Computed values

Task: estimate the PBEsol result for GaIn₂Zr [I4/mmm] (external pressure of 1 GPa).
Answer: volume per atom 20 Å3/atom

Q: What does r2SCAN give for Cd₃La₂Ca [P4/mmm]?
A: The volume per atom is 30 Å3/atom.

Task: estimate the r2SCAN result for ScMgNO [P4/mmm] (+2.4% [001] uniaxial strain).
Answer: volume per atom 11 Å3/atom

Q: What does MACE-MPA-0 (machine-learned potential) give for Zn₂AgZr₃ [P4/mmm]?
A: The volume per atom is 19 Å3/atom.

Q: What does PET-OMAD-S+D3(BJ) (machine-learned potential) give for GaBP₂ [P3m1] (-1.5% (0001) biaxial strain)?
A: The volume per atom is 15 Å3/atom.

Task: estimate the r2SCAN result for Rh₂Al₃ [P-3m1].
Answer: volume per atom 15 Å3/atom

Q: What does optPBE-vdW give for Nb11Os [Immm] (at 3 GPa)?
A: The volume per atom is 17 Å3/atom.

Task: estimate the LDA result for ordered Ga₀.₅In₀.₅As₀.₅Sb₀.₅ [Pmm2].
Answer: volume per atom 28 Å3/atom

Task: estimate the LDA result for ordered Mg₀.₅Hg₀.₅S [R3m].
Answer: volume per atom 23 Å3/atom

Task: estimate the PET-OMat-S (machine-learned potential) result for YAgMgCa [F-43m].
Answer: volume per atom 26 Å3/atom

In experiments on unstrained Bi2S3 (Pnma), the volume is 25.36 Å³/atom (diffraction).
Task: estimate the PET-OMat-S+D3(BJ) (machine-learned potential) result for bismuthinite (Bi2S3) [Pnma] (-0.8% uniaxial strain along [001]).
Answer: volume per atom 24 Å3/atom

In experiments on PtSn (P63/mmc), the volume is 19.81 Å³/atom (diffraction).
Q: What does PBEsol give for PtSn [Pnma]?
A: The volume per atom is 19 Å3/atom.

Q: What does r²SCAN+SOC give for Al₃PtCu₂ [Cmmm]?
A: The volume per atom is 14 Å3/atom.

Task: estimate the HSE06 result for CsRbSe [F-43m].
Answer: volume per atom 47 Å3/atom

Experiment gives Fe2VSi (Fm-3m) at ambient pressure a volume of 11.15 Å³/atom (diffraction).
Task: estimate the LDA result for Heusler Fe₂VSi (external pressure of 7.5 GPa).
Answer: volume per atom 10 Å3/atom

Task: estimate the MS0 result for ordered AlP₀.₅As₀.₅ [P-4m2].
Answer: volume per atom 22 Å3/atom